PBEsol gives CeTiS2 [R-3m] a theoretical band gap Eg of 0.00 eV.
PBE gives Cu3Al4 [C2/m] a theoretical band gap Eg of 0.00 eV.
PBE gives an ultrathin sheet of lead bromoiodide an E_vac − E_VBM of 6.65 eV.
PBE predicts that the (001) surface of ScAg2 [I4/mmm] (17.9 Å film) has a work function Φ of 4.40 eV.
HSE06@PBE predicts that neutral Zr on the Si site (Zr_Si) in reidite (zirconium(IV) silicate) [I4_1/a] (24-atom cell) has a theoretical maximum bandgap in the neighbourhood of the Fermi energy of 6.229 eV and a theoretical energy gap between occupied and unoccupied states of 6.229 eV. In the lab, undoped ZrSiO4 (amorphous) shows a band gap of 6.0 eV.
r²SCAN predicts that PtNi2Si6 [P-3m1] has a D(E) averaged from about 0.2 eV below to about 0.2 eV above EF of 0.287 states/eV per atom.
revTPSS gives the CdSnMoO6(11-20) surface [P312] (5.3 Å film) (remark: doubtful: it includes the strain energy of another functional's geometry) a surface energy of 0.73 J/m².
PBE+D3(BJ) gives an ultrathin sheet of 2H-tantalum disulphide [P6_3/mmc] (1 layer) a D(E) averaged from about 0.2 eV below to about 0.2 eV above EF of 0.744 states/eV per atom.
PBE0@PBE gives a (110)-oriented film of indium monoantimonide (about 9 Å thick) a theoretical minimum vertical band gap of 2.063 eV.
PBEsol predicts that the Fe4Ni(110) surface [I4/m] (4.4 Å film) has a net spin moment of 2.42 μB/atom.
SCAN predicts that the SnSi2(100) surface [C2/m] (6.2 Å film, hydrogen-capped) has a CBM depth below vacuum of 3.69 eV.
SevenNet-l3i5 (machine-learned potential) gives MgLiNiIn [I-4m2] an atomic volume of 15.9 Å3/atom.
r2SCAN+rVV10 predicts that a Sb substitutional on S (Sb_S) in 2H-tungsten(IV) sulfide (under +2.4% of biaxial strain in the (0001) plane, 1 in 16) (remark: doubtful: the moment doesn't fit the electron count, so bands are partly filled on this k-mesh) has a theoretical maximum bandgap in the neighbourhood of the Fermi energy of 0.493 eV and a theoretical energy gap between occupied and unoccupied states of 0.000 eV. In experiments on undoped WS2 (P63/mmc), the band gap is 1.38 eV.
PBEsol gives the ordered Hf0.2Zr0.8N(001) surface [I4/m] (9.1 Å film) a theoretical band gap Eg of 0.00 eV.
PBE predicts that the InAlAsSb(11-20) surface [R3m] (6.6 Å film) has a theoretical band gap Eg of 0.36 eV.
PBE+D3(BJ) gives BiSbTe3 [Cm] an average layer-to-layer distance of 6.227 Å.
LDA gives the anti-PbCl2-type dicesium selenide(001) surface (10.7 Å film) (remark: doubtful: it includes the strain energy of another functional's geometry) a surface energy of 0.21 J/m².
Stillinger-Weber (force field) predicts that Zn3SSe2 [P3m1] has an atomic volume of 21.9 Å3/atom.
PW91 predicts that a (001)-oriented film of titanium(IV) oxide (about 9 Å thick) has an E_vac − E_VBM of 6.67 eV.
PBE predicts that an As substitutional on Se (As_Se) in HfSSe [P-6m2] (1 in 8) (remark: doubtful) has a D(E) averaged from about 0.4 eV below to about 0.4 eV above EF of 0.301 states/eV per atom.
PBE gives the (001) surface of rock-salt ZrN [Fm-3m] (15.9 Å film) (remark: doubtful: the k-mesh, or the interpolation on it, may be too coarse) a work function Φ of 2.25 eV. When ZrN (Fm-3m) is measured, the work function is 3.9 eV.
r²SCAN gives the (100) surface of epsilon-Ti2N [P42/mnm] (5.0 Å film) a surface energy of 2.87 J/m².
PBEsol gives hawleyite (cadmium monosulfide) an atomic volume of 24.6 Å3/atom. As measured, CdS (F-43m) has a volume of 24.81 Å³/atom (diffraction).
PBEsol predicts that LaRhSb [P-62m] has an atomic volume of 22.3 Å3/atom.
r²SCAN gives the Hf3Zr3SiC2N3(010) surface [Cm] (15.0 Å film) (remark: doubtful: it includes the strain energy of another functional's geometry) a surface energy of 3.11 J/m².
r²SCAN predicts that the AuCu3-type LaPd3(111) surface (7.2 Å film) has a theoretical band gap Eg of 0.00 eV. In the lab, bulk LaPd3 (Pm-3m) shows a band gap of 0 eV (a metal, no gap).
PET-MAD-S 1.6 (machine-learned potential) gives Hf3Zr3C5N [P31m] a formation energy from the elements of -1.06 eV/atom.
LDA gives ZnN4H8Br2 [C2/m] a theoretical maximum bandgap in the neighbourhood of the Fermi energy of 4.410 eV and a theoretical energy gap between occupied and unoccupied states of 4.410 eV.
PBEsol predicts that a B substitutional on N (B_N) in TiMoN2 [P-3m1] (1 in 18) has a length of lattice vector a of 2.848 Å, a lattice parameter c of 5.534 Å, a mean dopant-site bond length (CN = 6) of 2.180 Å and a lattice volume change on a per-atom basis of 1.119 %.
PBEsol gives TiCrC2 [R-3m] (remark: without LO-TO splitting) a highest phonon wavenumber at q = 0 (without LO–TO splitting) of 738 cm-1.
HSE06@PBE predicts that the (001) surface of ZnP2 [P41212] (13.8 Å film) has a CBM depth below vacuum of 3.30 eV.
AM05 predicts that potassium bismuthate [R-3c] (remark: doubtful: the gap is so narrow that the bands may be crossed or inverted) has a theoretical band gap Eg of 0.10 eV. Experimentally, KBiO3 (phase not stated) has a band gap of 2.04 eV.